Calculated properties

compound, symmetry, system, expt., functional, volume [A^3/atom]
SrLaNbO5, P21/c, treated as non-magnetic, -, r2SCAN, 15.4
MnBr2, P-3, -, -, r2SCAN+U+rVV10, 26.5
alpha-Fe2O3, R-3c, -, volume 10.06 Å³/atom (diffraction), HSE06+D3, 9.9
K2Ba3Nb2Re2O13, Amm2, -, -, r2SCAN, 13.8
La4YTi4N10, I4/mmm, -, -, HSE06, 14.0
SrVO3, P63/mmc, -, SrVO3 (Pm-3m): volume 11.33 Å³/atom (diffraction), r2SCAN, 11.9
TiAlAs2, P63/mmc, -, -, r2SCAN+rVV10, 17.9
Hf2Mo, C2/m, -, -, r2SCAN, 19.6
Co3Si4O10F2, P-1, -, -, r2SCAN+U+rVV10, 11.8
Y2Cr2S5, P21/c, -, -, r2SCAN+rVV10, 19.9
TiV5Ga2, R3m, -, -, r2SCAN, 14.4
NbSeO4, P1, -, -, HSE06+D3, 15.4